## tetragonal strontium titanate (I4/mcm)
r2SCAN+D3(BJ)-ATM results
theoretical largest spacing between adjacent energy levels near the Fermi level: 2.327 eV
theoretical energy of the lowest unoccupied state relative to the highest occupied state: 2.327 eV
lab value: band gap = 3.2 eV (single crystal, 4.2 K, spectroscopic ellipsometry)

## Hf$_3$Ti$_2$NbCoSb$_2$ (Amm2)
r2SCAN+rVV10 results
E$_f$: -0.43 eV atom⁻¹